Q: What does PBEsol give for M'-type LuTaO4?
A: The calculated lowest direct band-gap energy E_dir is 4.317 eV.

Task: estimate the HSE06 result for scandium indium aluminum nitride (ScInAl2N4) (R-3m, no. 166) (-3.6% (0001) biaxial strain, out-of-plane dimension fixed).
Answer: calculated lowest direct band-gap energy E_dir 3.392 eV

Task: estimate the rev-vdW-DF2 result for SeO2 (P212121).
Answer: calculated lowest direct band-gap energy E_dir 3.266 eV

Q: What does RS-DDH give for Mg3ZnSi2O8 (Cm, no. 8) ([001] axis strained uniaxially by +3%)?
A: The calculated lowest direct band-gap energy E_dir is 6.799 eV.

Q: What does HSE06 give for LaInCN2O2 (P3m1, no. 156)?
A: The calculated lowest direct band-gap energy E_dir is 3.801 eV.

Q: What does PBEsol give for intermetallic Fe2Al3Ga (C2, no. 5) (biaxially strained by -0.5% in the (001) plane) (remark: doubtful: the gap is so narrow that the bands may be crossed or inverted)?
A: The calculated lowest direct band-gap energy E_dir is 0.648 eV.

Task: estimate the HSE06 result for CsCl-type KH (Pm-3m, no. 221) (biaxially strained by -2.4% in the (001) plane).
Answer: calculated lowest direct band-gap energy E_dir 4.617 eV, total energy per atom referenced to zero strain 4.332 meV/atom and average in-plane normal stress (+ tensile, − compressive) -1.403 GPa

Task: estimate the HSE06 result for indium aluminum nitride (InAl6N7) (R3m, no. 160) ([0001] axis strained uniaxially by -0.5%).
Answer: calculated lowest direct band-gap energy E_dir 2.587 eV

Q: What does HSE12 give for cadmium tin oxide (CdSnO3) (P21/m, no. 11) ([010] axis strained uniaxially by -2.25%)?
A: The calculated lowest direct band-gap energy E_dir is 2.911 eV.
In the lab, unstrained CdSnO3 (Pnma) shows a band gap of 3.0 eV (powder).

Q: What does DD-RSH-CAM give for MgHgO2 (R-3m)?
A: The calculated lowest direct band-gap energy E_dir is 4.573 eV.

Q: What does AK13 give for rubidium gold oxide (RbAuO2) (Cmcm, no. 63)?
A: The calculated lowest direct band-gap energy E_dir is 2.283 eV.

Q: What does mBEEF give for BeHgZn2S4 (R3m) (-0.75% uniaxial strain along [1-100])?
A: The calculated lowest direct band-gap energy E_dir is 1.565 eV.

Task: estimate the HSE06 result for beryllium zinc telluride (BeZn3Te4) (P3m1, no. 156).
Answer: calculated lowest direct band-gap energy E_dir 2.548 eV

Q: What does DD-r2SCANH give for magnesium selenide (MgSe) (P4/nmm, no. 129)?
A: The calculated lowest direct band-gap energy E_dir is 3.737 eV.
Measurements on MgSe (zinc blende, F-43m) find a band gap of 4.05 eV (300 K).

Q: What does PBEsol give for Sr3Ti2ZrO9 (P-3m1) (+2.4% biaxial strain in the (0001) plane, other dimensions held)?
A: The calculated lowest direct band-gap energy E_dir is 2.250 eV.

Q: What does DD-PBE0 give for scandium indium nitride (Sc2InN3) (P-3m1, no. 164) ([0001] axis strained uniaxially by +1%)?
A: The calculated lowest direct band-gap energy E_dir is 2.801 eV.

Q: What does LDA give for barium magnesium platinum oxide (BaMgPt2O6) (Amm2, no. 38)?
A: The calculated lowest direct band-gap energy E_dir is 0.877 eV.

Task: estimate the evGW0@r2SCAN result for indium aluminum nitride (In2Al3N5) (R3m, no. 160).
Answer: calculated lowest direct band-gap energy E_dir 2.075 eV

Q: What does HSE06 give for CoIr3Sb4Te4 (R3, no. 146) (+2.4% (0001) biaxial strain, out-of-plane dimension fixed)?
A: The calculated lowest direct band-gap energy E_dir is 1.387 eV, the total energy per atom referenced to zero strain is 21.96 meV/atom and the average in-plane normal stress (+ tensile, − compressive) is 6.402 GPa.

Q: What does RS-DDH+SOC give for MgZn4Se3Te2 (R3m)?
A: The calculated lowest direct band-gap energy E_dir is 1.330 eV.

Task: estimate the HISS result for RbSrTlCl6 (P312) (on the lattice of CsSrTlCl6).
Answer: calculated lowest direct band-gap energy E_dir 4.311 eV

Task: estimate the r2SCAN+rVV10 result for Al5C3N (P63mc, no. 186).
Answer: calculated lowest direct band-gap energy E_dir 1.898 eV

Q: What does r2SCAN give for AuLiCuPSe4 (I-4, no. 82) (ε = +1.5% along [001], all other strain components zero)?
A: The calculated lowest direct band-gap energy E_dir is 0.681 eV.

Q: What does HSE06 give for In4GaP4Sb (Imm2, no. 44) (at p = 1.5 GPa)?
A: The calculated lowest direct band-gap energy E_dir is 0.890 eV.